Computed values

At the r²SCAN+SOC level, rhombohedral Sc₂Ir₃Sn₂ (space group R3m, no. 160) (remark: doubtful: it includes the strain energy of another functional's geometry) shows a formation energy of -0.83 eV per atom.
At the PET-OMAD-S (machine-learned potential) level, NbMoAgAl5 (space group Pmm2) shows a formation energy of -0.27 eV per atom.
At the TM level, C10H4I2N4S4 (space group P21/c) (remark: doubtful: it includes the strain energy of another functional's geometry) shows a formation energy of 0.19 eV per atom.
According to SOGGA11, Cu2WS5 (space group C2/m) (remark: doubtful: it includes the strain energy of another functional's geometry) has a formation energy of -0.03 eV per atom.
At the PET-OMat-S (machine-learned potential) level, monoclinic Ta₃TeSe₅ (space group Cm, no. 8) (remark: doubtful: it includes the strain energy of another functional's geometry) shows a formation energy of -0.72 eV per atom.
According to r2SCAN, orthorhombic Ga₃AlNSb₃ (space group Pmm2, no. 25) has a formation energy of -0.08 eV per atom.
According to r²SCAN+D3(BJ), Hf3ZrS8 (space group R-3m) has a formation energy of -1.89 eV per atom.
According to r2SCAN, orthorhombic Ni₂AgCu₆Sn₃ (space group Imm2, no. 44) has a formation energy of 0.04 eV per atom.
According to PBEsol, monoclinic SrCaAl₂O₅ (space group Cm, no. 8) has a formation energy of -3.08 eV per atom.
At the LDA level, tetragonal Pd₅PbGe (space group P4/mmm, no. 123) shows a formation energy of -0.42 eV per atom.
At the TM level, rhombohedral Hf₂AlN (space group R3m, no. 160) (remark: doubtful: it includes the strain energy of another functional's geometry) shows a formation energy of -1.14 eV per atom.
At the r²SCAN-L level, tetragonal NbNi (space group P4/mmm, no. 123) shows a formation energy of -0.13 eV per atom. When Nb6.5Ni6.5 (alloy, R-3m) is measured, the formation enthalpy is -293.8 kJ/mol (calorimetry).
At the OFR2 level, tetragonal Sr₂LiAl₇ (space group P-4m2, no. 115) shows a formation energy of -0.26 eV per atom.
According to vdW-DF2, cubic RhTi₇ (space group Fm-3m, no. 225) (remark: doubtful: it includes the strain energy of another functional's geometry) has a formation energy of -0.07 eV per atom.
At the MACE-MPA-0+D3(BJ) (machine-learned potential) level, rhombohedral Ag₃NbSeTe₃ (space group R3m, no. 160) shows a formation energy of -0.18 eV per atom.
At the PBEsol level, orthorhombic BaSrCdLaTe₄ (space group Imma, no. 74) (Imma atomic arrangement with 100% mixed pairs) shows a formation energy of -1.27 eV per atom.
At the RPA@r²SCAN level, LiZrIrSn (space group F-43m) (remark: doubtful: it includes the strain energy of another functional's geometry) shows a formation energy of -0.84 eV per atom.
At the r2SCAN level, monoclinic Pd₄AuNiSn₄ (space group Pm, no. 6) shows a formation energy of -0.33 eV per atom.
According to HSE06, trigonal ZnS (space group P3m1, no. 156) (remark: doubtful: it includes the strain energy of another functional's geometry) has a formation energy of -0.94 eV per atom. In the lab, ZnS (phase not stated) shows a formation enthalpy of -49.17 kcal/mol (298 K).
According to MACE-MPA-0 (machine-learned potential), orthorhombic Sr₂P₂O₅ (space group Immm, no. 71) (remark: doubtful: it relaxed to a cell whose proportions differ from the given one's by over 8%) has a formation energy of -2.07 eV per atom.
According to r2SCAN, tetragonal Rb₂SnH₅F (space group I4mm, no. 107) has a formation energy of -0.58 eV per atom.
At the HSE06 level, monoclinic ordered Ga₀.₅Al₀.₃₇₅In₀.₁₂₅As₀.₇₅P₀.₂₅ (space group Cm, no. 8) shows a formation energy of -0.52 eV per atom.
At the r2SCAN level, monoclinic ZnV₂O₆ (space group C2, no. 5) (remark: doubtful: it includes the strain energy of another functional's geometry) shows a formation energy of -2.35 eV per atom.
At the r2SCAN level, orthorhombic CuZnO₂ (space group Pmmn, no. 59) (remark: doubtful: it includes the strain energy of another functional's geometry) shows a formation energy of -1.03 eV per atom.